Computed values

[r2SCAN] Ag2 Sn1 (C2/c): volume = 19.9 Å³ per atom
[SevenNet-0 (machine-learned potential)] ordered GaP0.4As0.6 (C2): volume = 22.5 Å³ per atom
[HSE06] PbO2 (lead dioxide) (Pnnm), at a pressure of 4.5 GPa: volume = 13.4 Å³ per atom [experimental value: PbO2 (P42/mnm) at ambient pressure: volume = 13.87 Å³/atom (diffraction)]
[r2SCAN+D3(BJ)] CdI2-type hafnium disulfide, at a pressure of 8 GPa: volume = 19.4 Å³ per atom
[HSE06] Cu1 Ni1 W2 (P4/mmm): volume = 13.4 Å³ per atom
[SevenNet-l3i5 (machine-learned potential)] Cu1 Rh1 (Amm2): volume = 13.1 Å³ per atom
[r2SCAN] Al1 Si2 Y2 (Immm), (001) biaxial strain, ε = -1%: volume = 20.1 Å³ per atom [experimental value: unstrained Al1 Si2 Y2 (Immm): volume = 20.17 Å³/atom (diffraction)]
[PBEsol] Ag3 Bi1 Te4 (C2/m): volume = 26.4 Å³ per atom